DFT results

* infinite-layer SrFeO2, in the ferromagnetic phase: SCAN net spin moment 0.91 μ_B/atom
* Mo2Se3Te in P3m1, +1.6% (0001) biaxial strain: rev-vdW-DF2 electron effective mass 0.70 m_e
* Sn2GeSeTe2 in P-3m1: PET-OMat-S (machine-learned potential) ΔHf -0.27 eV atom⁻¹
* Ba3NP in Pm-3m: DFT (PBEsol) (remark: doubtful) ΔHf -0.62 eV atom⁻¹
* Na2Mn2AsSb in P4mm, -2.25% (001) biaxial strain: RPBE net spin moment 0.00 μ_B/atom
* Si2CO6 in C2, -1.2% [010] uniaxial strain: DFT-LDA (remark: doubtful) direction-averaged hole mass mh (harmonic mean) 2.857 m_e
* Cr3O in P-31c: DFT (PBEsol) density of states within about 0.4 eV of the Fermi energy 1.121 states/eV per atom
* InGa3O6 in R32: GFN1-xTB (tight binding) volume 11.0 Å³/atom
* Mg3CdHgSSe4 in Pm: DFT (PBEsol) volume 26.4 Å³/atom
* MoSSe, two-dimensional (2D) nanosheet: DFT (PBE) (remark: doubtful) electron affinity 3.57 eV
* MnRh3B2C2 in P-6m2: DFT-LDA volume 9.3 Å³/atom
* IrPtAl2 in P4/mmm, +3% (001) biaxial strain: SevenNet-0 (machine-learned potential) lowest q = 0 optical phonon frequency ν_opt (minus sign if imaginary) -47.89 cm^-1
* Nb3VSe8 in P3m1, +2.25% shear, axes [0001] and [1-100]: PBE+D3(BJ) average nearest-neighbor distance 2.563 Å, shortest bond length from Se to its first coordination sphere 2.490 Å, largest Se–ligand distance in the first coordination shell 2.595 Å
* KLiTe2 in P63/mmc, at p = 0.5 GPa: PET-OMAD-S (machine-learned potential) lowest q = 0 optical phonon frequency ν_opt (minus sign if imaginary) -31.65 cm^-1
* ScVC2 in R-3m, +2.4% (10-10) biaxial strain: PET-OMat-S (machine-learned potential) volume 10.9 Å³/atom
* WZ GaAs: hybrid DFT (HSE06) theoretical VBM–CBM gap 1.28 eV [experiment: GaAs (zincblende, F-43m): band gap 1.42 eV (300 K, spectroscopic ellipsometry)]
* BiCu in P63/mmc: DFT (PBE) volume 22.0 Å³/atom
* GaAl2P3 in I-4m2, -1% biaxial strain in the (100) plane: PBE0@PBE theoretical VBM–CBM gap 2.81 eV
* SnGe2O6 in C2/c: DFT (r2SCAN) theoretical VBM–CBM gap 3.06 eV
* BaHfGe2Cl in Cc, +1.2% [100] uniaxial strain: DFT (PBE) density of states within about 0.2 eV of the Fermi energy 0.375 states/eV per atom, strain energy per atom 0.484 meV/atom, uniaxial normal stress (compression negative) 0.547 GPa
* AlTaO4 in Pc: hybrid DFT (HSE06) theoretical min. direct gap 4.983 eV
* CsCl-type IrAl: DFT (r2SCAN) average electron speed at the Fermi level 5.044 10⁵ m/s, Tm 2591 K [experiment: melting point 2393 K (phase-diagram study by thermal analysis)]
* YLuAl2O6 in P-3m1, -0.8% (0001) biaxial strain: MACE-MPA-0+D3(BJ) (machine-learned potential) strain energy per atom 0.998 meV/atom, average in-plane normal stress (+ tensile, − compressive) -1.758 GPa
* rutile GeO2 in P42/mnm, at p = 10 GPa: r²SCAN+D3(BJ)-ATM (remark: without LO-TO splitting) top zone-centre optical mode 910 cm^-1 [experiment: GeO2 (rutile, P42/mnm) at ambient pressure: highest zone-centre phonon 870 cm⁻¹ (B2g Raman)]
* Pb5SSe4 in Immm, +3.6% [001] uniaxial strain: DFT (r2SCAN) largest S–ligand distance in the first coordination shell 3.065 Å, mean ε_trans -1.102 %
* PtAl2 in I4/mmm, -1% (001) biaxial strain: DFT-LDA theoretical VBM–CBM gap 0.00 eV [experiment: unstrained PtAl2 (Fm-3m): band gap 0 eV (a metal, no gap)]
* 2H-ZnS, B4-type starting model: PW91 (remark: doubtful: it includes the strain energy of another functional's geometry) ΔHf -0.84 eV atom⁻¹ [experiment: ZnS (zincblende, F-43m): formation enthalpy -206 kJ/mol (298.15 K)]
* BiS in Fm-3m: DFT (PBEsol) volume 25.7 Å³/atom
* CaMn2Sb2 in P-3m1, -1.6% (0001) biaxial strain: BLYP maximum local spin moment 3.966 μ_B, strain energy per atom 3.579 meV/atom, average in-plane normal stress (+ tensile, − compressive) -1.292 GPa [experiment: unstrained CaMn2Sb2 (trigonal CaAl2Si2-type, P-3m1): ordered moment 2.8 μB (for Mn, neutron diffraction)]
* Ba3Ti2SnO9 in Cmmm: MACE-MPA-0 (machine-learned potential) (remark: without LO-TO splitting) top zone-centre optical mode 694 cm^-1
* GaTe, two-dimensional (2D) nanosheet: PBE+D3(BJ) (remark: without LO-TO splitting) top zone-centre optical mode 287 cm^-1
* GeSnS2Se2, two-dimensional (2D) nanosheet, ε = +2.4% along the shortest lattice translation, zero transverse strain: DFT (r2SCAN) electron affinity 5.68 eV